Calculated properties

Measurements on unstrained CoTiSb (half-Heusler C1b, F-43m) find a hole mass of 1.9 m_e (single crystal, heavy holes, ARPES). Within AM05, half-Heusler CoTiSb ((001) plane strained biaxially by +1.5%) is found to have a directional harmonic mean hole mass ⟨1/mh*⟩⁻¹ of 0.755 m_e.

Within r2SCAN+D3(BJ)-ATM+SOC, Ga3In3As4P2 (space group P3m1, No. 156) (remark: doubtful: the gap is so narrow that the bands may be inverted) is found to have a directional harmonic mean hole mass ⟨1/mh*⟩⁻¹ of 0.116 m_e.

Within LDA+U, TaAlSr2O6 (space group I4/m, No. 87) (remark: doubtful) is found to have a directional harmonic mean hole mass ⟨1/mh*⟩⁻¹ of 1.147 m_e.

HgGeF6 (space group R-3, No. 148) was studied in PBEsol+D3, where its directional harmonic mean hole mass ⟨1/mh*⟩⁻¹ equals 2.748 m_e, its GH equals 16.60 GPa, its Young's modulus E in the Hill approximation equals 44.06 GPa, its elastic stiffness c11 equals 65.38 GPa and its elastic stiffness c12 equals 23.70 GPa.

CuIn4AlSe8 (space group P-42m) was studied in MGGAC (remark: doubtful), where its directional harmonic mean hole mass ⟨1/mh*⟩⁻¹ equals 2.024 m_e.

Al2YScN4 (space group P2/m, No. 10) was studied in TASK, where its directional harmonic mean hole mass ⟨1/mh*⟩⁻¹ equals 0.482 m_e.

Within DFT (PBEsol), CdMgSi2Sb4 (space group I-4, No. 82) is found to have a directional harmonic mean hole mass ⟨1/mh*⟩⁻¹ of 0.116 m_e, a GH of 21.51 GPa, a Young's modulus E in the Hill approximation of 56.29 GPa, an elastic stiffness c11 of 71.52 GPa, an elastic stiffness c12 of 38.36 GPa and an elastic stiffness c13 of 39.97 GPa.

InBN2 (space group P-4m2, No. 115) was studied in r2SCAN meta-GGA, where its directional harmonic mean hole mass ⟨1/mh*⟩⁻¹ equals 0.345 m_e.

MgCdZn2Te2S2 (space group P2) was studied in DFT (PBEsol), where its directional harmonic mean hole mass ⟨1/mh*⟩⁻¹ equals 0.297 m_e, its GH equals 19.68 GPa, its Young's modulus E in the Hill approximation equals 52.49 GPa, its highest zone-center phonon frequency of the computed cell equals 318.9 cm⁻¹, its mixing enthalpy with respect to P-42m MgCdZn2S4 and P-42m MgCdZn2Te4 equals 48.54 meV atom⁻¹ and its Poisson's ratio (Hill) equals 0.334.

Within r2SCAN+D3(BJ), Bi3SbSeTe5 (space group Cm) is found to have a directional harmonic mean hole mass ⟨1/mh*⟩⁻¹ of 0.166 m_e, a highest zone-center phonon frequency of the computed cell of 160.6 cm⁻¹ and a mixing enthalpy with respect to C2/m Sb4SeTe5 and C2/m Bi4SeTe5 of 3.771 meV atom⁻¹.

Ga2InCd3P3Se3 (space group Cm, No. 8) was studied in DFT (PBEsol), where its directional harmonic mean hole mass ⟨1/mh*⟩⁻¹ equals 0.141 m_e, its GH equals 27.53 GPa, its Young's modulus E in the Hill approximation equals 72.09 GPa, its highest zone-center phonon frequency of the computed cell equals 344.9 cm⁻¹, its mixing enthalpy with respect to R3m CdInPSe and R3m CdGaPSe equals -2.714 meV atom⁻¹ and its Poisson's ratio (Hill) equals 0.309.

HgRb2Te (space group Fm-3m, No. 225) was studied in DFT-LDA, where its directional harmonic mean hole mass ⟨1/mh*⟩⁻¹ equals 0.529 m_e.

Within r2SCAN+D3(BJ)-ATM, Sn2Li2KCsS4 (space group Cm, No. 8) is found to have a directional harmonic mean hole mass ⟨1/mh*⟩⁻¹ of 1.442 m_e.

Al4P2AsSb (space group R3m, No. 160) was studied in r2SCAN meta-GGA, where its directional harmonic mean hole mass ⟨1/mh*⟩⁻¹ equals 0.285 m_e.

Within DFT (PBEsol), Lu3LiNa2S6 (space group C2/m, No. 12) is found to have a directional harmonic mean hole mass ⟨1/mh*⟩⁻¹ of 0.483 m_e, a GH of 34.56 GPa, a Young's modulus E in the Hill approximation of 84.78 GPa, a highest zone-center phonon frequency of the computed cell of 287.3 cm⁻¹, a mixing enthalpy with respect to R-3m LiLuS2 and R-3m NaLuS2 of 10.22 meV atom⁻¹ and a Poisson's ratio (Hill) of 0.227.

NbLaSe4 (space group I41/a, No. 88) was studied in DFT (PBEsol), where its directional harmonic mean hole mass ⟨1/mh*⟩⁻¹ equals 0.802 m_e.

SrAl2S4 (space group I422) was studied in DFT (PBEsol) (remark: doubtful), where its directional harmonic mean hole mass ⟨1/mh*⟩⁻¹ equals 1.332 m_e.

VAgBeO4 (space group I-4, No. 82) was studied in r2SCAN+D3(BJ) (remark: doubtful), where its directional harmonic mean hole mass ⟨1/mh*⟩⁻¹ equals 2.558 m_e.

YK2RbI6 (space group R-3, No. 148) was studied in r2SCAN meta-GGA, where its directional harmonic mean hole mass ⟨1/mh*⟩⁻¹ equals 1.026 m_e, its highest zone-center phonon frequency of the computed cell equals 156.3 cm⁻¹ and its mixing enthalpy with respect to R-3 Rb3YI6 and R-3 K3YI6 equals 4.020 meV atom⁻¹.

Within vdW-DF2, Nb2S5 (space group C2/c, No. 15) is found to have a directional harmonic mean hole mass ⟨1/mh*⟩⁻¹ of 0.574 m_e.

Within PBEsol+D3, Be2SSe (space group I-42d) is found to have a directional harmonic mean hole mass ⟨1/mh*⟩⁻¹ of 0.558 m_e.

IrNaS2 (space group R-3m, No. 166) was studied in r2SCAN meta-GGA, where its directional harmonic mean hole mass ⟨1/mh*⟩⁻¹ equals 0.888 m_e.

SnGaTlHgBr4 (space group Cm, No. 8) was studied in DFT (PBEsol) (remark: doubtful), where its directional harmonic mean hole mass ⟨1/mh*⟩⁻¹ equals 0.510 m_e.

SnCs2S2O8 (space group R-3m, No. 166) was studied in mBJ, where its directional harmonic mean hole mass ⟨1/mh*⟩⁻¹ equals 2.250 m_e.

Within r2SCAN meta-GGA, GaInCuNaTe4 (space group I-4, No. 82) is found to have a directional harmonic mean hole mass ⟨1/mh*⟩⁻¹ of 0.260 m_e.

Be2Cd2SSe3 (space group P3m1, No. 156) was studied in DFT (PBEsol), where its directional harmonic mean hole mass ⟨1/mh*⟩⁻¹ equals 0.364 m_e, its GH equals 22.93 GPa, its Young's modulus E in the Hill approximation equals 61.31 GPa, its elastic stiffness c11 equals 88.42 GPa and its elastic stiffness c12 equals 41.84 GPa.

Within OFR2, Al3AsSb2 (space group P-4m2, No. 115) is found to have a directional harmonic mean hole mass ⟨1/mh*⟩⁻¹ of 0.215 m_e.

Within AK13, AgCuIn2SeS3 (space group P1) is found to have a directional harmonic mean hole mass ⟨1/mh*⟩⁻¹ of 0.624 m_e.

BiLiSr (space group P63/mmc, No. 194) was studied in SCAN, where its directional harmonic mean hole mass ⟨1/mh*⟩⁻¹ equals 0.128 m_e.

Within PBEsol+D3(BJ)+SOC, GaKPH (space group P3m1, No. 156) (remark: doubtful) is found to have a directional harmonic mean hole mass ⟨1/mh*⟩⁻¹ of 0.368 m_e.

Within DFT-LDA, Cd4MgTe5 (space group I-4m2, No. 119) is found to have a directional harmonic mean hole mass ⟨1/mh*⟩⁻¹ of 0.184 m_e.

Within DFT (PBEsol), CaRaBaSeO6 (space group F-43m, No. 216) (remark: doubtful) is found to have a directional harmonic mean hole mass ⟨1/mh*⟩⁻¹ of 1.841 m_e.